Relaxed structures from a DFT study of Sr on Si's site in Si2CN4 (Aea2)

They can include metastable forms and reference structures, such as a clean host or a free molecule. Learned potentials proposed many of the starting structures, and made any amorphous part.

A periodic cell (C12N48Si23Sr, charge +3, net moment 1 μB), relaxed in HSE06:
84
Lattice="10.9346 0 0 5.4673 -6.963 -7.2743 5.4673 6.963 -7.2743" pbc="T T T"
C 16.44 0.025 -14.3
C 11.814 -0.043 -13.642
N 12.336 0.986 -13.255
N 19.187 1.256 -12.155
C 19.232 0.07 -11.894
Si 13.029 2.129 -11.896
N 13.76 -1.391 -11.732
N 19.349 -1.102 -11.665
N 11.57 2.918 -11.383
C 13.697 -0.282 -11.316
N 13.591 0.866 -10.917
Si 14.141 4.045 -9.854
Si 13.157 -4.238 -9.77
Si 10.43 -2.954 -9.775
Si 15.811 -2.67 -9.751
Si 8.786 4.277 -9.781
Si 11.431 2.754 -9.655
Si 16.924 2.969 -9.745
Si 7.595 -4.078 -9.562
N 16.052 -1.014 -9.601
C 16.331 0.159 -9.546
N 16.603 1.324 -9.457
N 11.037 1.041 -9.306
C 10.791 -0.096 -9.129
N 11.646 -3.884 -9.019
N 8.92 -3.175 -8.976
N 14.323 -3.177 -9.008
N 12.961 3.161 -8.957
N 7.507 3.381 -9.021
N 10.243 3.766 -8.964
N 15.683 3.975 -8.995
N 10.5 -1.309 -8.922
N 17.018 -3.504 -8.767
Si 9.359 -2.142 -7.687
Sr 15.253 -5.594 -7.386
N 6.086 -3.456 -7.37
Si 14.192 -2.652 -7.372
Si 7.652 2.952 -7.364
Si 11.52 -4.152 -7.312
Si 13.21 2.941 -7.261
Si 10.439 4.161 -7.278
Si 15.928 4.381 -7.276
N 7.907 1.28 -7.172
N 13.835 -1.048 -7.113
C 8.12 0.12 -7.094
N 10.772 5.811 -7.076
N 8.317 -1.081 -6.975
C 13.775 0.157 -7.047
N 11.191 -5.754 -6.922
N 13.709 1.346 -6.939
N 5.601 6.06 -6.887
N 15.803 -3.133 -6.691
N 13.074 -3.74 -6.612
N 10.327 -3.084 -6.637
N 6.153 3.3 -6.584
N 11.672 3.208 -6.51
N 8.922 3.781 -6.545
N 14.367 4.047 -6.533
Si 5.981 2.757 -4.955
Si 13.174 -4.061 -4.904
Si 5.067 -2.87 -4.913
Si 10.292 -2.883 -4.931
Si 8.749 3.986 -4.858
N 5.529 1.128 -4.781
Si 11.508 2.745 -4.844
Si 14.178 4.218 -4.8
N 5.579 -1.28 -4.666
C 5.549 -0.076 -4.745
N 11.168 1.087 -4.67
N 10.449 -1.215 -4.586
C 10.82 -0.068 -4.646
N 11.639 -3.722 -4.18
N 8.806 -3.526 -4.243
N 3.493 -3.103 -4.19
N 7.518 2.986 -4.177
N 4.824 3.81 -4.162
N 10.26 3.683 -4.082
N 12.967 3.215 -4.014
N 8.173 -1.257 -2.555
C 8.143 -0.085 -2.384
N 3.074 -1.018 -2.292
C 2.661 0.101 -2.168
N 8.178 1.115 -2.099
N 2.224 1.218 -1.99

A periodic cell (C12N48Si23Sr, charge +2), relaxed in HSE06 with forces of up to 0.21 eV/Å left:
84
Lattice="10.9346 0 0 5.4673 -6.963 -7.2743 5.4673 6.963 -7.2743" pbc="T T T"
C 16.357 -0.043 -14.463
C 10.683 -0.016 -13.652
N 10.544 1.122 -13.352
N 13.714 1.218 -12.293
C 13.716 0.025 -12.086
N 13.726 -1.15 -11.879
C 19.083 -0.003 -11.857
N 18.733 1.147 -11.909
N 19.4 -1.159 -11.765
N 15.73 -3.046 -11.362
N 11.766 3.046 -11.175
Si 13.207 -4.183 -9.794
Si 8.856 4.123 -9.772
Si 7.637 -4.152 -9.7
Si 10.422 -2.786 -9.695
Si 16.982 2.916 -9.69
Si 15.938 -2.728 -9.641
Si 14.249 4.106 -9.606
N 10.625 -1.154 -9.472
N 16.562 1.297 -9.457
Si 11.567 2.743 -9.521
C 16.355 0.112 -9.424
N 16.122 -1.063 -9.343
C 10.941 -0.008 -9.349
N 11.256 1.13 -9.163
N 17.097 -3.766 -9.066
N 14.361 -3.203 -8.984
N 7.585 3.266 -8.979
N 8.961 -3.314 -8.921
N 10.314 3.747 -8.918
N 15.796 3.927 -8.915
N 11.82 -3.514 -8.802
N 13.084 3.135 -8.818
Si 13.27 -2.698 -7.792
N 10.9 -5.815 -7.38
N 13.252 -1.121 -7.361
Si 8.709 -2.725 -7.339
Si 7.713 2.895 -7.298
Si 11.323 -4.235 -7.225
N 8.431 -1.108 -7.187
Si 10.454 4.113 -7.239
Si 15.942 4.264 -7.219
C 8.249 0.08 -7.143
C 13.423 0.052 -7.121
N 8.086 1.256 -7.058
Si 13.217 2.84 -7.135
N 10.878 5.744 -7.007
N 5.414 5.876 -7.014
N 13.594 1.194 -6.827
N 12.861 -3.8 -6.546
N 10.111 -3.26 -6.475
N 11.654 3.148 -6.462
N 6.196 3.202 -6.54
N 8.925 3.833 -6.518
N 14.43 3.847 -6.472
N 6.117 -2.925 -6.372
N 7.278 -3.344 -6.269
Si 13.171 -4.149 -4.884
Si 6.027 2.775 -4.894
Si 8.752 4.196 -4.85
Si 10.416 -2.786 -4.83
Si 11.475 2.88 -4.764
Si 14.256 4.168 -4.8
Si 7.761 -4.194 -4.707
Si 5.199 -2.933 -4.739
N 10.659 -1.102 -4.75
N 5.423 -1.267 -4.59
C 5.563 -0.07 -4.647
C 10.852 0.073 -4.614
N 5.704 1.12 -4.646
N 11.008 1.249 -4.364
N 3.592 -3.293 -4.199
N 11.71 -3.633 -4.086
N 7.543 3.148 -4.145
N 13.058 3.146 -4.121
N 4.843 3.724 -4.059
N 8.96 -3.21 -4
N 3.135 -1.158 -2.39
C 2.775 -0.024 -2.28
N 8.262 -1.221 -2.177
C 8.065 -0.053 -2.218
N 8.008 1.16 -2.164
N 2.349 1.102 -2.118
Sr 10.701 0.974 -1.454

A periodic cell (C12N48Si23Sr, charge -1, net moment 1 μB), relaxed in HSE06:
84
Lattice="10.9346 0 0 5.4673 -6.963 -7.2743 5.4673 6.963 -7.2743" pbc="T T T"
C 16.385 0.026 -14.387
C 10.927 -0.487 -13.281
N 10.962 0.329 -12.434
N 13.795 -1.13 -11.996
N 18.842 1.162 -11.957
C 19.042 -0.021 -11.917
C 13.753 0.064 -11.922
N 19.197 -1.212 -11.843
N 13.747 1.266 -11.817
Si 7.633 -4.131 -9.764
Si 13.188 -4.059 -9.717
Si 10.412 -2.788 -9.742
Si 15.917 -2.744 -9.744
Si 11.506 2.835 -9.714
Si 16.93 2.892 -9.732
Si 8.756 4.142 -9.722
Si 14.22 4.225 -9.707
N 10.705 -1.147 -9.453
N 16.2 -1.082 -9.501
C 10.958 0.028 -9.469
C 16.363 0.099 -9.502
N 16.515 1.291 -9.452
N 11.207 1.199 -9.391
N 17.095 -3.731 -9.18
N 11.651 -3.74 -8.996
N 8.918 -3.23 -9.003
N 14.383 -3.085 -8.98
N 7.514 3.215 -8.967
N 13.011 3.248 -8.963
N 10.263 3.778 -8.967
N 15.742 3.891 -8.98
Sr 16.471 -5.323 -7.527
Si 11.487 -4.114 -7.323
Si 8.717 -2.847 -7.341
Si 14.259 -2.759 -7.272
Si 7.665 2.799 -7.306
Si 13.166 2.871 -7.289
Si 10.408 4.156 -7.299
Si 15.923 4.205 -7.292
N 11.117 -5.754 -7.116
N 8.251 -1.245 -7.067
N 13.78 -1.134 -7.072
C 8.142 -0.046 -7.107
C 13.66 0.055 -7.075
N 8.035 1.148 -7.099
N 5.421 5.823 -7.097
N 10.714 5.808 -7.073
N 13.532 1.25 -7.029
N 12.982 -3.742 -6.563
N 10.24 -3.174 -6.57
N 8.889 3.767 -6.569
N 14.389 3.847 -6.569
N 7.622 -3.917 -6.527
N 15.672 -3.192 -6.505
N 6.156 3.135 -6.548
N 11.647 3.235 -6.546
Si 13.143 -4.13 -4.889
Si 4.941 -2.844 -4.907
Si 10.418 -2.759 -4.898
Si 6.018 2.807 -4.862
Si 11.475 2.885 -4.86
Si 8.739 4.193 -4.907
Si 14.217 4.154 -4.889
Si 7.724 -4.114 -4.812
N 10.812 -1.123 -4.731
C 10.906 0.074 -4.704
N 5.287 -1.183 -4.593
C 5.48 -0.004 -4.586
N 10.985 1.268 -4.628
N 5.677 1.188 -4.515
N 13.064 3.087 -4.205
N 10.26 3.914 -4.178
N 6.205 -3.745 -4.103
N 11.636 -3.711 -4.133
N 3.446 -3.233 -4.091
N 8.915 -3.073 -4.107
N 7.541 3.212 -4.128
N 4.813 3.825 -4.147
N 2.973 -1.161 -2.251
N 8.328 -1.103 -2.204
C 2.687 -0.001 -2.184
C 8.249 0.089 -2.188
N 8.208 1.293 -2.097
N 2.371 1.159 -2.049

A periodic cell (C12N48Si23Sr, charge -2), relaxed in HSE06:
84
Lattice="10.9346 0 0 5.4673 -6.963 -7.2743 5.4673 6.963 -7.2743" pbc="T T T"
C 16.363 0.049 -14.396
C 10.892 -0.493 -13.291
N 10.905 0.31 -12.431
N 13.784 -1.122 -12.004
N 19.19 -1.221 -11.863
C 19.029 -0.03 -11.92
N 18.815 1.149 -11.937
C 13.717 0.068 -11.827
N 13.66 1.248 -11.615
Si 7.651 -4.137 -9.768
Si 13.184 -4.056 -9.724
Si 10.401 -2.784 -9.732
Si 15.916 -2.766 -9.745
Si 11.512 2.844 -9.737
Si 16.934 2.876 -9.74
Si 8.751 4.118 -9.724
Si 14.233 4.217 -9.728
N 10.709 -1.137 -9.479
N 16.237 -1.107 -9.494
C 10.95 0.039 -9.481
C 16.373 0.078 -9.509
N 16.497 1.274 -9.472
N 11.185 1.213 -9.392
N 17.084 -3.783 -9.221
N 11.654 -3.73 -8.999
N 8.916 -3.231 -8.993
N 14.378 -3.083 -8.987
N 7.52 3.172 -8.968
N 13.013 3.258 -8.972
N 10.268 3.786 -8.975
N 15.751 3.876 -8.983
Sr 5.695 -5.204 -7.371
Si 11.485 -4.085 -7.319
Si 8.699 -2.932 -7.286
Si 14.231 -2.744 -7.28
Si 7.684 2.768 -7.301
Si 13.168 2.882 -7.302
Si 10.406 4.17 -7.31
Si 15.934 4.196 -7.301
N 11.081 -5.729 -7.122
N 8.292 -1.259 -7.092
N 13.646 -1.137 -7.124
C 8.175 -0.07 -7.107
C 13.599 0.057 -7.108
N 8.061 1.134 -7.077
N 5.424 5.814 -7.101
N 10.706 5.827 -7.084
N 13.537 1.257 -7.045
N 13 -3.779 -6.569
N 10.307 -3.085 -6.581
N 6.167 3.13 -6.552
N 11.655 3.26 -6.552
N 8.892 3.774 -6.573
N 14.399 3.841 -6.573
N 7.689 -3.988 -6.512
N 15.654 -3.072 -6.513
Si 7.74 -4.129 -4.87
Si 13.149 -4.139 -4.892
Si 4.95 -2.819 -4.905
Si 10.431 -2.747 -4.9
Si 6.026 2.819 -4.864
Si 11.477 2.894 -4.867
Si 14.224 4.149 -4.895
Si 8.738 4.216 -4.912
C 10.913 0.081 -4.681
N 10.988 1.278 -4.672
N 10.824 -1.115 -4.636
C 5.468 0.011 -4.552
N 5.245 -1.162 -4.508
N 5.687 1.199 -4.526
N 13.067 3.09 -4.212
N 10.263 3.924 -4.187
N 6.211 -3.732 -4.118
N 11.648 -3.713 -4.136
N 3.455 -3.254 -4.092
N 8.933 -3.088 -4.118
N 7.547 3.219 -4.136
N 4.815 3.828 -4.146
N 2.914 -1.2 -2.25
N 8.348 -1.108 -2.219
C 2.691 -0.023 -2.214
C 8.248 0.084 -2.208
N 2.438 1.15 -2.115
N 8.168 1.285 -2.13

A periodic cell (C12N48Si23Sr, charge -1, net moment 1 μB), relaxed in HSE06 with forces of up to 0.17 eV/Å left:
84
Lattice="10.9346 0 0 5.4673 -6.963 -7.2743 5.4673 6.963 -7.2743" pbc="T T T"
C 16.38 0.025 -14.39
C 10.931 -0.477 -13.285
N 10.959 0.347 -12.445
N 13.792 -1.128 -12.018
N 18.828 1.158 -11.951
C 19.039 -0.022 -11.913
C 13.752 0.065 -11.92
N 19.204 -1.212 -11.84
N 13.746 1.265 -11.79
Si 7.641 -4.139 -9.768
Si 13.196 -4.054 -9.715
Si 10.416 -2.788 -9.743
Si 15.922 -2.747 -9.747
Si 11.507 2.838 -9.714
Si 16.924 2.889 -9.735
Si 8.749 4.128 -9.72
Si 14.225 4.231 -9.707
N 16.227 -1.087 -9.498
C 10.96 0.028 -9.468
C 16.362 0.097 -9.502
N 16.482 1.294 -9.452
N 10.701 -1.145 -9.447
N 11.214 1.199 -9.394
N 17.099 -3.744 -9.189
N 11.657 -3.736 -8.995
N 8.92 -3.228 -9.004
N 14.389 -3.08 -8.977
N 7.512 3.191 -8.968
N 13.013 3.253 -8.967
N 10.261 3.776 -8.969
N 15.748 3.898 -8.979
Sr 16.448 -5.306 -7.521
Si 11.487 -4.114 -7.323
Si 8.717 -2.849 -7.343
Si 14.252 -2.747 -7.27
Si 7.672 2.789 -7.306
Si 13.176 2.879 -7.293
Si 10.409 4.153 -7.303
Si 15.931 4.208 -7.291
N 11.106 -5.753 -7.12
N 8.222 -1.258 -7.054
N 13.729 -1.132 -7.081
C 8.136 -0.057 -7.101
C 13.652 0.061 -7.081
N 8.049 1.139 -7.099
N 5.429 5.824 -7.096
N 10.712 5.807 -7.073
N 13.564 1.26 -7.033
N 12.984 -3.748 -6.565
N 10.24 -3.172 -6.573
N 11.654 3.237 -6.552
N 8.895 3.757 -6.565
N 14.395 3.853 -6.569
N 7.62 -3.93 -6.53
N 15.67 -3.156 -6.504
N 6.164 3.135 -6.547
Si 13.141 -4.133 -4.89
Si 4.935 -2.838 -4.902
Si 10.416 -2.762 -4.898
Si 6.028 2.808 -4.861
Si 11.479 2.881 -4.867
Si 8.744 4.195 -4.907
Si 14.221 4.154 -4.889
Si 7.725 -4.116 -4.805
N 10.813 -1.127 -4.72
C 10.905 0.07 -4.705
N 5.255 -1.179 -4.551
C 5.477 -0.004 -4.572
N 10.983 1.265 -4.642
N 5.702 1.182 -4.528
N 13.066 3.087 -4.208
N 10.269 3.914 -4.183
N 6.203 -3.741 -4.104
N 11.635 -3.714 -4.136
N 3.444 -3.246 -4.087
N 8.914 -3.072 -4.106
N 7.548 3.216 -4.127
N 4.818 3.821 -4.149
N 2.935 -1.183 -2.246
N 8.327 -1.097 -2.211
C 2.683 -0.014 -2.19
C 8.255 0.095 -2.187
N 2.396 1.153 -2.066
N 8.224 1.3 -2.084

A periodic cell (C12N48Si23Sr, net moment 2 μB), relaxed in HSE06 with forces of up to 0.16 eV/Å left:
84
Lattice="10.9346 0 0 5.4673 -6.963 -7.2743 5.4673 6.963 -7.2743" pbc="T T T"
C 16.393 0.013 -14.361
C 10.916 -0.46 -13.277
N 10.958 0.403 -12.477
N 13.772 -1.156 -11.975
C 13.746 0.039 -11.919
C 19.053 -0.011 -11.902
N 18.851 1.173 -11.928
N 19.216 -1.2 -11.843
N 13.757 1.242 -11.827
Si 7.614 -4.095 -9.726
Si 13.191 -4.085 -9.724
Si 10.426 -2.802 -9.735
Si 15.897 -2.696 -9.749
Si 11.505 2.824 -9.702
Si 16.931 2.925 -9.726
Si 8.764 4.171 -9.729
Si 14.215 4.218 -9.711
N 16.142 -1.037 -9.521
C 10.964 0.016 -9.464
C 16.347 0.138 -9.506
N 10.743 -1.165 -9.445
N 11.184 1.194 -9.391
N 16.539 1.321 -9.435
N 17.087 -3.635 -9.089
N 11.659 -3.769 -8.991
N 8.928 -3.233 -8.995
N 14.363 -3.065 -8.991
N 13.01 3.24 -8.96
N 7.518 3.256 -8.972
N 10.267 3.794 -8.975
N 15.737 3.911 -8.973
Sr 16.47 -5.466 -7.662
Si 11.486 -4.137 -7.32
Si 8.73 -2.854 -7.333
Si 14.181 -2.734 -7.315
Si 7.67 2.794 -7.319
Si 13.155 2.885 -7.283
Si 10.401 4.154 -7.297
Si 15.917 4.204 -7.282
N 11.163 -5.774 -7.089
N 8.251 -1.257 -7.052
C 8.142 -0.057 -7.122
N 8.03 1.136 -7.145
N 5.407 5.819 -7.075
N 13.899 -1.11 -7.019
C 13.698 0.073 -7.048
N 13.501 1.25 -7.016
N 10.685 5.805 -7.046
N 12.994 -3.739 -6.551
N 10.253 -3.186 -6.565
N 6.159 3.129 -6.555
N 8.89 3.75 -6.563
N 7.631 -3.943 -6.538
N 15.599 -3.311 -6.488
N 11.64 3.236 -6.537
N 14.387 3.831 -6.549
Si 13.131 -4.133 -4.868
Si 4.974 -2.845 -4.854
Si 10.413 -2.754 -4.897
Si 6.017 2.81 -4.871
Si 11.469 2.883 -4.854
Si 8.734 4.176 -4.903
Si 14.212 4.157 -4.872
Si 7.737 -4.143 -4.819
N 5.361 -1.203 -4.752
N 10.788 -1.114 -4.748
C 5.509 -0.014 -4.679
C 10.899 0.079 -4.696
N 5.662 1.172 -4.562
N 10.999 1.27 -4.589
N 13.039 3.116 -4.165
N 10.256 3.903 -4.163
N 6.217 -3.761 -4.098
N 11.64 -3.686 -4.126
N 3.455 -3.217 -4.113
N 8.915 -3.089 -4.108
N 7.542 3.181 -4.133
N 4.81 3.81 -4.14
N 2.999 -1.116 -2.3
N 8.307 -1.105 -2.226
C 2.662 0.027 -2.203
C 8.263 0.085 -2.186
N 8.274 1.293 -2.067
N 2.282 1.17 -2.042

A periodic cell (C12N48Si23Sr, charge +1, net moment 3 μB), relaxed in HSE06:
84
Lattice="10.9346 0 0 5.4673 -6.963 -7.2743 5.4673 6.963 -7.2743" pbc="T T T"
C 16.393 0.028 -14.363
C 10.908 -0.561 -13.207
N 10.954 0.29 -12.367
N 13.78 -1.165 -11.982
N 18.897 1.183 -11.962
N 19.201 -1.201 -11.882
C 13.743 0.034 -11.94
C 19.045 -0.006 -11.931
N 13.684 1.234 -11.876
Si 7.697 -4.141 -9.769
Si 15.848 -2.643 -9.775
Si 13.195 -4.08 -9.712
Si 10.433 -2.778 -9.737
Si 11.493 2.843 -9.722
Si 16.955 2.925 -9.747
Si 8.773 4.171 -9.744
Si 14.209 4.217 -9.721
N 16.221 -1.044 -9.487
C 16.401 0.138 -9.481
N 10.722 -1.146 -9.432
C 10.949 0.035 -9.443
N 11.171 1.213 -9.388
N 16.574 1.319 -9.423
N 17.103 -3.639 -9.174
N 11.653 -3.759 -9.003
N 8.921 -3.226 -8.999
N 14.374 -3.059 -8.989
N 13.003 3.246 -8.973
N 7.521 3.268 -8.974
N 10.269 3.816 -8.981
N 15.738 3.885 -8.975
Sr 16.425 -5.336 -7.556
Si 11.495 -4.12 -7.325
Si 8.733 -2.842 -7.327
Si 14.257 -2.745 -7.277
Si 7.696 2.791 -7.33
Si 13.128 2.857 -7.305
Si 15.883 4.049 -7.288
Si 10.399 4.175 -7.306
N 11.169 -5.761 -7.092
N 8.262 -1.246 -7.065
C 8.15 -0.05 -7.128
C 13.683 0.064 -7.057
N 8.035 1.143 -7.15
N 13.875 -1.114 -7.04
N 13.49 1.249 -7.021
N 5.361 5.746 -6.982
N 10.677 5.819 -7.04
N 7.596 -3.91 -6.558
N 12.991 -3.725 -6.571
N 10.246 -3.187 -6.57
N 8.894 3.755 -6.562
N 14.368 3.821 -6.561
N 15.684 -3.232 -6.534
N 6.18 3.129 -6.546
N 11.632 3.245 -6.549
Si 13.156 -4.106 -4.898
Si 4.966 -2.842 -4.929
Si 10.418 -2.763 -4.905
Si 11.467 2.864 -4.882
Si 8.729 4.161 -4.905
Si 14.207 4.157 -4.876
Si 7.718 -4.118 -4.835
Si 6.014 2.792 -4.846
N 5.346 -1.193 -4.658
N 10.786 -1.12 -4.739
C 10.897 0.071 -4.691
C 5.488 -0.009 -4.621
N 10.995 1.265 -4.58
N 5.628 1.188 -4.523
N 13.044 3.092 -4.186
N 10.264 3.893 -4.162
N 6.2 -3.768 -4.12
N 11.648 -3.701 -4.142
N 3.459 -3.198 -4.116
N 8.916 -3.099 -4.114
N 7.541 3.177 -4.125
N 4.813 3.838 -4.149
N 2.974 -1.111 -2.282
N 8.357 -1.1 -2.201
C 2.631 0.023 -2.194
C 8.286 0.091 -2.172
N 8.286 1.299 -2.051
N 2.227 1.165 -2.025

A periodic cell (C12N48Si23Sr, charge +4), relaxed in DD-RSH-CAM with forces of up to 0.14 eV/Å left:
84
Lattice="10.9346 0 0 5.4673 -6.963 -7.2743 5.4673 6.963 -7.2743" pbc="T T T"
C 16.508 0.009 -14.334
C 11.703 0.009 -13.668
N 12.23 1.006 -13.25
N 19.048 1.27 -11.96
Si 13.018 2.148 -11.9
N 13.826 -1.374 -11.751
C 19.162 0.082 -11.78
N 19.366 -1.089 -11.728
C 13.723 -0.266 -11.375
N 11.582 2.942 -11.366
N 13.607 0.876 -10.986
Si 13.162 -4.227 -9.79
Si 10.46 -2.943 -9.779
Si 15.775 -2.64 -9.771
Si 14.15 4.037 -9.84
Si 8.789 4.284 -9.763
Si 16.926 2.975 -9.734
Si 7.658 -4.074 -9.561
N 16.101 -1.021 -9.587
C 16.354 0.158 -9.561
Si 11.433 2.763 -9.642
N 16.613 1.314 -9.505
N 11.05 1.039 -9.315
C 10.821 -0.092 -9.143
N 11.673 -3.86 -9.008
N 14.323 -3.175 -9.02
N 8.952 -3.149 -8.974
N 7.511 3.382 -9.016
N 10.245 3.771 -8.95
N 15.679 3.946 -8.975
N 10.544 -1.306 -8.939
N 12.959 3.168 -8.948
N 17.028 -3.433 -8.699
Si 9.426 -2.116 -7.698
N 6.001 -3.469 -7.423
Si 14.192 -2.67 -7.396
Si 7.663 2.953 -7.363
Si 11.551 -4.152 -7.312
Si 13.207 2.922 -7.257
Si 10.442 4.158 -7.268
Si 15.934 4.374 -7.267
N 7.921 1.284 -7.177
Sr 14.527 -6.126 -7.094
N 13.907 -1.07 -7.099
C 8.162 0.139 -7.113
C 13.781 0.127 -7.059
N 10.757 5.824 -7.085
N 11.408 -5.803 -6.987
N 8.381 -1.053 -7.01
N 13.652 1.303 -6.979
N 5.513 6.074 -6.881
N 15.861 -3.129 -6.744
N 13.118 -3.763 -6.582
N 10.353 -3.1 -6.639
N 6.172 3.313 -6.581
N 11.685 3.229 -6.492
N 8.933 3.773 -6.543
N 14.375 4.008 -6.519
Si 5.995 2.766 -4.961
Si 13.156 -4.018 -4.851
Si 5.082 -2.867 -4.89
Si 10.289 -2.857 -4.931
Si 8.756 3.993 -4.866
C 5.563 -0.068 -4.79
N 5.587 1.124 -4.8
Si 11.509 2.751 -4.832
Si 14.188 4.206 -4.795
N 5.554 -1.27 -4.745
C 10.827 -0.048 -4.67
N 11.178 1.098 -4.673
N 10.455 -1.187 -4.639
N 11.63 -3.666 -4.157
N 8.806 -3.504 -4.234
N 3.512 -3.098 -4.179
N 7.514 3.029 -4.178
N 4.821 3.788 -4.156
N 10.256 3.675 -4.072
N 12.958 3.247 -3.988
N 8.226 -1.251 -2.523
C 8.159 -0.079 -2.441
N 3.044 -1.015 -2.287
C 2.672 0.11 -2.172
N 8.155 1.116 -2.175
N 2.287 1.241 -2.006

A periodic cell (C12N48Si23Sr, charge +3, net moment 1 μB), relaxed in DD-RSH-CAM with forces of up to 0.15 eV/Å left:
84
Lattice="10.9346 0 0 5.4673 -6.963 -7.2743 5.4673 6.963 -7.2743" pbc="T T T"
C 16.437 0.031 -14.324
C 11.745 -0.057 -13.627
N 12.236 0.974 -13.234
N 19.146 1.24 -12.148
C 19.223 0.057 -11.92
Si 13.018 2.156 -11.883
N 13.805 -1.371 -11.744
N 19.371 -1.11 -11.731
C 13.718 -0.264 -11.36
N 11.571 2.945 -11.365
N 13.606 0.88 -10.973
Si 13.154 -4.227 -9.765
Si 10.433 -2.952 -9.776
Si 14.141 4.045 -9.83
Si 8.774 4.27 -9.774
Si 15.815 -2.68 -9.738
Si 16.925 2.949 -9.738
Si 7.605 -4.069 -9.551
N 16.059 -1.025 -9.593
C 16.342 0.141 -9.554
Si 11.418 2.767 -9.645
N 16.623 1.296 -9.486
N 11.038 1.038 -9.315
C 10.8 -0.092 -9.146
N 11.654 -3.862 -9.009
N 8.931 -3.163 -8.974
N 14.333 -3.197 -8.995
N 7.498 3.382 -9.012
N 15.676 3.93 -8.975
N 10.516 -1.303 -8.943
N 12.941 3.175 -8.946
N 10.23 3.766 -8.948
N 17.015 -3.518 -8.754
Si 9.387 -2.124 -7.698
Sr 15.211 -5.611 -7.378
N 6.087 -3.404 -7.362
Si 14.189 -2.666 -7.367
Si 7.66 2.963 -7.357
Si 11.517 -4.147 -7.31
Si 13.193 2.923 -7.257
Si 10.435 4.173 -7.267
Si 15.925 4.35 -7.263
N 7.935 1.3 -7.171
N 13.848 -1.062 -7.121
C 13.747 0.132 -7.066
C 8.167 0.153 -7.108
N 10.769 5.823 -7.09
N 11.189 -5.755 -6.963
N 8.382 -1.036 -7
N 13.636 1.311 -6.974
N 5.558 6.036 -6.874
N 15.787 -3.161 -6.681
N 13.07 -3.748 -6.6
N 10.333 -3.075 -6.633
N 6.166 3.296 -6.571
N 11.67 3.225 -6.496
N 8.925 3.788 -6.531
N 14.375 3.984 -6.521
Si 13.162 -4.072 -4.894
Si 5.048 -2.871 -4.909
Si 10.299 -2.87 -4.925
Si 5.991 2.755 -4.948
C 5.554 -0.078 -4.754
N 5.591 1.117 -4.783
Si 11.504 2.754 -4.832
Si 8.755 3.997 -4.849
Si 14.182 4.198 -4.8
N 5.529 -1.275 -4.685
C 10.829 -0.057 -4.654
N 11.159 1.096 -4.674
N 10.48 -1.203 -4.601
N 11.635 -3.715 -4.166
N 8.81 -3.501 -4.223
N 3.487 -3.128 -4.179
N 7.511 3.027 -4.162
N 4.816 3.779 -4.152
N 10.252 3.674 -4.067
N 12.959 3.228 -3.998
N 8.227 -1.244 -2.506
C 8.158 -0.077 -2.376
N 3.05 -1.027 -2.303
C 2.68 0.101 -2.185
N 8.161 1.122 -2.121
N 2.29 1.228 -2.017

A periodic cell (C12N48Si23Sr, charge +2), relaxed in DD-RSH-CAM:
84
Lattice="10.9346 0 0 5.4673 -6.963 -7.2743 5.4673 6.963 -7.2743" pbc="T T T"
C 16.341 -0.032 -14.446
C 10.732 -0.102 -13.695
N 10.645 1.023 -13.375
N 13.668 1.214 -12.199
C 13.713 0.021 -12.055
N 13.771 -1.152 -11.909
C 19.121 0.019 -11.911
N 18.81 1.172 -11.947
N 19.402 -1.14 -11.841
N 11.757 3.105 -11.16
Si 13.196 -4.183 -9.785
Si 8.829 4.13 -9.754
Si 7.639 -4.132 -9.701
Si 10.411 -2.77 -9.683
Si 16.982 2.869 -9.696
Si 15.926 -2.754 -9.648
Si 14.251 4.104 -9.601
N 10.644 -1.144 -9.457
C 16.382 0.069 -9.459
N 16.615 1.241 -9.49
Si 11.544 2.768 -9.523
N 16.13 -1.094 -9.386
C 10.944 0.004 -9.373
N 11.248 1.142 -9.23
N 17.089 -3.786 -9.081
N 14.35 -3.206 -8.983
N 7.565 3.261 -8.968
N 8.949 -3.285 -8.903
N 10.284 3.746 -8.904
N 15.775 3.829 -8.905
N 11.811 -3.51 -8.79
N 13.045 3.187 -8.812
Si 13.262 -2.69 -7.797
N 13.258 -1.112 -7.399
N 10.95 -5.808 -7.321
Si 8.715 -2.716 -7.313
Si 7.699 2.877 -7.293
Si 11.331 -4.219 -7.206
N 8.45 -1.103 -7.153
C 13.384 0.06 -7.172
Si 10.424 4.122 -7.233
Si 15.928 4.198 -7.227
C 8.25 0.076 -7.139
N 8.072 1.241 -7.083
Si 13.187 2.856 -7.143
N 5.401 5.803 -7.078
N 10.796 5.763 -7.03
N 13.515 1.2 -6.894
N 12.854 -3.759 -6.529
N 10.111 -3.259 -6.454
N 6.192 3.178 -6.521
N 11.644 3.192 -6.454
N 8.911 3.801 -6.506
N 14.428 3.801 -6.461
N 6.144 -2.893 -6.335
N 7.283 -3.333 -6.24
Si 13.182 -4.128 -4.88
Si 6.016 2.796 -4.87
Si 10.418 -2.789 -4.81
Si 11.476 2.881 -4.767
Si 8.747 4.182 -4.847
Si 14.25 4.179 -4.806
Si 7.744 -4.183 -4.68
Si 5.196 -2.877 -4.711
N 10.682 -1.113 -4.709
N 5.405 -1.22 -4.565
C 5.551 -0.032 -4.612
C 10.884 0.058 -4.623
N 5.698 1.148 -4.603
N 11.058 1.231 -4.422
N 3.588 -3.261 -4.184
N 11.71 -3.654 -4.082
N 7.523 3.176 -4.125
N 13.042 3.188 -4.112
N 10.24 3.868 -4.079
N 8.961 -3.213 -3.989
N 4.825 3.742 -4.046
N 3.084 -1.158 -2.36
C 2.77 -0.014 -2.285
N 8.363 -1.194 -2.178
C 8.115 -0.044 -2.229
N 2.384 1.12 -2.158
N 8.019 1.159 -2.193
Sr 10.73 0.934 -1.469
